Calculated properties

## rosiaite (lead metaantimonate)
r2SCAN results
calculated E_g^dir: 2.98 eV

## GaNd3O6 in Cmc21
r2SCAN results
remark: 4f levels left out
calculated E_g^dir: 4.46 eV

## MgZnSeS in P3m1
HSE06 results
calculated E_g^dir: 3.09 eV

## MgBaSi in Pnma
HSE06 results
calculated E_g^dir: 0.41 eV
density: 3.79 g/cc
formation energy ΔE_cp relative to the most competing phases: 48 meV atom⁻¹
experiment: MgBaSi (anti-PbFCl type, P4/nmm): density 3.76 g/cm³ (from cell volume, X-ray)

## huntite-type yttrium gallium borate
HSE06 results
calculated E_g^dir: 7.10 eV

## GaFe2LaCa2O8 in Pm
HSE06 results
calculated E_g^dir: 3.57 eV
calculated band gap including spin-orbit coupling: 3.48 eV

## In2Ba3Te2S4 in Imm2
HSE06 results
calculated E_g^dir: 2.40 eV

## Ba2ErNbO6 in Fm-3m
r2SCAN0 results
remark: 4f levels left out
calculated E_g^dir: 5.67 eV

## HgCs2Te2 in I4/mmm
HSE06 results
calculated E_g^dir: 2.47 eV

## CdMg2Se2S in Cmc21
HSE06 results
calculated E_g^dir: 3.11 eV
density: 3.74 g/cc
formation energy ΔE_cp relative to the most competing phases: 30 meV atom⁻¹

## HgBeSe2 in I-42d
r2SCAN results
calculated E_g^dir: 1.37 eV

## ordered ZnSnSb1.5P0.5 in C2
HSE06 results
calculated E_g^dir: 0.56 eV

## VPtO4 in Cmmm
r2SCAN+U results
calculated E_g^dir: 0.12 eV

## kyawthuite (bismuth antimonate)
HSE06 results
calculated E_g^dir: 4.40 eV
calculated band gap including spin-orbit coupling: 4.08 eV

## TlKO2 in P63/mmc
r2SCAN results
calculated E_g^dir: 1.36 eV

## Ga2Te5 in I4/m
HSE06 results
calculated E_g^dir: 1.56 eV
experiment: Ga2Te5 (I4/m): smallest direct gap 1.36 eV (film, optical absorption corrected for scattering)

## NbLi5O5 in C2/m
r2SCANh results
calculated E_g^dir: 4.59 eV
density: 3.27 g/cc
formation energy ΔE_cp relative to the most competing phases: 10 meV atom⁻¹

## calcium thiogallate in R-3m
HSE06 results
calculated E_g^dir: 1.75 eV
calculated band gap including spin-orbit coupling: 1.72 eV
experiment: CaGa2S4 (orthorhombic, Fddd): band gap 4.2 eV

## CdCa2SrO4 in R-3m
HSE06 results
calculated E_g^dir: 4.15 eV

## GaCoLa2O6 in R-3
HSE06 results
calculated E_g^dir: 3.71 eV

## ScCuSrTe3 in Cmcm
HSE06 results
calculated E_g^dir: 1.24 eV
density: 5.73 g/cc
formation energy ΔE_cp relative to the most competing phases: -4 meV atom⁻¹

## ordered Sb2Te1.5Se1.5 in R3m
HSE06 results
calculated E_g^dir: 0.38 eV

## Cu2ZnSnS4 in I-4
HSE06 results
calculated E_g^dir: 1.31 eV

## Rb3SiS3 in C2/m
HSE06 results
calculated E_g^dir: 3.81 eV
calculated band gap including spin-orbit coupling: 3.57 eV
density: 2.91 g/cc
formation energy ΔE_cp relative to the most competing phases: -5 meV atom⁻¹

## Mo2FeTlO8 in Pnma
r2SCAN+U results
calculated E_g^dir: 2.88 eV

## TlNa2Cl3 in P-3m1
HSE06 results
calculated E_g^dir: 4.65 eV

## MgCsSbTe3 in Cmc21
HSE06 results
calculated E_g^dir: 1.14 eV

## potassium hexachloroniobate(V) in F-43m
HSE06 results
calculated E_g^dir: 3.16 eV

## Cu2SiSeS2 in Imm2
HSE06 results
calculated E_g^dir: 1.35 eV
density: 4.36 g/cc
formation energy ΔE_cp relative to the most competing phases: 7 meV atom⁻¹

## AlCd2AgTe4 in I-42m
HSE06+D3 results
calculated E_g^dir: 1.97 eV
density: 5.77 g/cc
formation energy ΔE_cp relative to the most competing phases: 2 meV atom⁻¹

## LaB2O4Cl in P-1
HSE06 results
calculated E_g^dir: 6.69 eV
calculated band gap including spin-orbit coupling: 6.69 eV

## ZnGeAsP in Cc
HSE06 results
calculated E_g^dir: 1.63 eV
calculated band gap including spin-orbit coupling: 1.57 eV
density: 4.73 g/cc
formation energy ΔE_cp relative to the most competing phases: 3 meV atom⁻¹